Simulation summary

With HSE06@PBE, we obtain for a two-dimensional (2D) nanosheet of WSSe (P-3m1, No. 164) (N = 2 layers) an E_vac − E_VBM of 4.7 eV.

With PBE, we obtain for the (010) surface of Ni3In2Sb2 (Cm) (4.1 Å film) a near-Fermi-level density of states (DOS, window half-width ≈ 0.2 eV) of 0.675 states/eV per atom.

Calculations on a neutral Sb vacancy in Na3Sb (Cmcm) (under -1.2% of biaxial strain in the (11-20) plane, 32-atom cell) with PBE0 yield a maximum spin magnetic moment on a single atom of 0.015 Bohr magnetons.

With AM05, we obtain for a zinc dopant on a gallium site (site 1 of 3) in ordered Ga1.5Al0.5O3 (R3, No. 146) (1 of 12 replaced) (remark: doubtful: it includes the strain energy of another functional's geometry) a substitution energy E_sub of 2.7 eV.

Calculations on Li2Pt3SN8 (R-3m, No. 166) with PBE yield a near-Fermi-level density of states (DOS, window half-width ≈ 0.4 eV) of 0.581 states/eV per atom.

Calculations on the (110) surface of CoNiGeSi (Pmm2) (8.9 Å film) with r2SCAN (remark: doubtful: the cells may differ in a second way, such as a distortion that only some of them made, so their differences needn't come from the stated change) yield a near-Fermi-level density of states (DOS, window half-width ≈ 0.2 eV) of 0.621 states/eV per atom.

In experiments on SiO2 (phase not stated), the mean surface energy is 0.287 J/m². Calculations on the (110) surface plane of rutile-type silica (5.9 Å thick) with LDA yield a surface formation energy of 1.4 J m⁻².

With PBEsol, we obtain for the (11-20) surface plane of Ca2N (dicalcium nitride) (R-3m, No. 166) (7.1 Å thick) a ⟨d_NN⟩ of 2.218 Å, a separation of the film's two opposite outermost atomic planes of 5.362 Å and a minimum interatomic distance of 2.174 Å.

Calculations on a two-dimensional (2D) nanosheet of ZnWO4 (zinc tungstate) (C2/c, No. 15) (N = 2 layers) with HSE06@PBE yield a computed smallest valence-to-conduction band gap at the same k-point of 5.410 eV.

Calculations on a neutral manganese vacancy in a sheet of MnPS3 (manganese phosphorus trisulfide) (periodic cell with 30 atoms) with PBE (remark: not the ground state) yield a total spin magnetic moment of the cell of 23 Bohr magnetons and a maximum spin magnetic moment on a single atom of 4.076 Bohr magnetons.

With PET-OMAD-S (machine-learned potential), we obtain for neutral hydrogen in an interstitial position in Li3Pb (Fm-3m, No. 225) (Pb-rich environment, 32 atoms per supercell) a defect formation energy of 0.2 eV.

When SrSb2O6 (P-31m) is measured, the volume is 14.35 Å³/atom (294 K, diffraction). With PBE, we obtain for PbSb2O6-type SrSb2O6 (P-31m) an average volume per atom of 15 Å³ per atom.